DFT results

We ran HSE06@PBE on an atomically thin sheet of BiSbSTe<sub>2</sub> and found that its ionization potential is 5.5 eV.
We ran DFT (PBE) on the (0001) surface of α-quartz GeO2 in P3221 (9.5 Å film) and found that its ionization potential is 8.2 eV.
When AlGaInN<sub>3</sub> (11-20) in P3m1 (4.9 Å thick film) is calculated with HSE06@PBE, the ionization potential is 6.0 eV.
We ran DFT (PBE) on Al<sub>3</sub>YN<sub>4</sub> (100) in C2/m (14.8 Å thick film) and found that its ionization potential is 3.7 eV.
We ran r2SCAN meta-GGA on AuYGe (11-20) in P6<sub>3</sub>mc (8.9 Å thick film) and found that its ionization potential is 3.8 eV.
When the (110) surface of KNaH2 in P4/mmm (10.3 Å film) is calculated with DFT-LDA, the ionization potential is 3.9 eV.
We ran r2SCAN+D3(BJ) on ordered Sn<sub>0.5</sub>Ge<sub>0.25</sub>Si<sub>0.25</sub> (11-20) in R3m (6.4 Å thick hydrogen-passivated film) and found that its ionization potential is 4.8 eV.
When TiSiO<sub>4</sub> (100) in Cmmm (9.4 Å thick film) is calculated with PBEsol+U, the ionization potential is 7.6 eV.
When ordered CdS<sub>0.5</sub>Se<sub>0.5</sub> (100) in P4/nmm (8.0 Å thick film) is calculated with DFT (PBEsol), the ionization potential is 5.3 eV.
We ran r2SCAN+D3(BJ) on the (110) surface of zinc-blende BP in F-43m (12.8 Å film) and found that its ionization potential is 5.7 eV.
We ran HSE06@PBE on a sheet of In2SbI in P63mc (3 layers) (remark: doubtful) and found that its ionization potential is 4.5 eV.
When a thin (10-10)-oriented layer of MgTe (with a thickness of about 12 Å) is calculated with PBE+D3(BJ), the ionization potential is 5.8 eV.
When B<sub>4</sub>N<sub>3</sub>P (11-20) in P3m1 (5.4 Å thick film) is calculated with DFT (PBEsol), the ionization potential is 5.2 eV.
When Hg<sub>3</sub>Cd<sub>2</sub>ZnS<sub>3</sub>Te<sub>3</sub> (010) in Cm (6.5 Å thick film) is calculated with r2SCAN+rVV10, the ionization potential is 5.6 eV.
When Sr<sub>2</sub>OS (11-20) in R-3m (7.9 Å thick film) is calculated with DFT (PBE), the ionization potential is 4.2 eV.
We ran DFT-LDA on an atomically thin sheet of GaS (+1.2% in-plane biaxial strain) and found that its ionization potential is 6.2 eV.
When LuOF (0001) in R-3m (12.4 Å thick film) is calculated with HSE06@PBE, the ionization potential is 7.9 eV.
We ran DFT (PBE) on the (001) surface of ScAlN2 in I41/amd (8.3 Å film) and found that its ionization potential is 3.7 eV.
We ran DFT (PBE) on the (001) surface of alpha-Sn in Fd-3m (5.0 Å film, hydrogen-capped) and found that its ionization potential is 5.5 eV.
When GaAl<sub>5</sub>N<sub>6</sub> (10-10) in P31m (14.1 Å thick film) is calculated with PBEsol+D3, the ionization potential is 5.9 eV.
When Al<sub>5</sub>GaP<sub>2</sub>As<sub>4</sub> (010) in Cm (18.0 Å thick film) is calculated with TPSS, the ionization potential is 5.3 eV.
When LaSbO<sub>4</sub> (001) in Pbcn (7.7 Å thick film) is calculated with DFT (PBEsol), the ionization potential is 6.3 eV.
When an atomically thin sheet of ordered Hf<sub>0.5</sub>Ti<sub>0.5</sub>S<sub>2</sub> in P2/m (layer count 1) is calculated with PBE+D3(BJ), the ionization potential is 6.0 eV.
When a thin (10-11)-oriented layer of Cd<sub>2</sub>BaSb<sub>2</sub> (about 7 Å thick, orientation given in the ordered crystal's axes, with strontium in place of the outermost barium) is calculated with AM05, the ionization potential is 4.1 eV.
We ran HSE06@PBE on a sheet of In4Te2SeS in Cm (2 layers) (remark: doubtful) and found that its ionization potential is 5.4 eV.
We ran vdW-DF-cx on an atomically thin sheet of HgI2-type ZnCl<sub>2</sub> (2-layer) and found that its ionization potential is 7.7 eV.
We ran DFT (PBEsol) on a (001) slab of rutile (TiO<sub>2</sub>) (4.4 Å thick film) and found that its ionization potential is 5.4 eV. Measurements on it find an ionisation energy of 7.36 eV (single crystal, (001) face, photoelectron spectroscopy).
When ZnHgCdS<sub>3</sub> (11-20) in P3m1 (4.0 Å thick film) is calculated with DFT (PBEsol), the ionization potential is 5.9 eV.
When the (001) surface of rock-salt BaSe in Fm-3m (6.7 Å film) is calculated with r2SCAN meta-GGA, the ionization potential is 4.4 eV. Experimentally, BaSe (cubic, Fm-3m) has an ionisation energy of 4.7 eV (298 K, photoelectric threshold).
We ran WC on the (100) surface of MgCd4S4Te in I-4m2 (4.3 Å film) and found that its ionization potential is 5.2 eV.
We ran DFT (PBEsol) on a thin (11-20)-oriented layer of Y<sub>2</sub>CSe (about 7 Å thick, orientation given in the ordered crystal's axes, with sulfur in place of the outermost selenium) and found that its ionization potential is 3.2 eV.
When rosiaite-type CaSb<sub>2</sub>O<sub>6</sub> (11-20) (8.0 Å thick film) is calculated with r2SCAN meta-GGA, the ionization potential is 7.4 eV.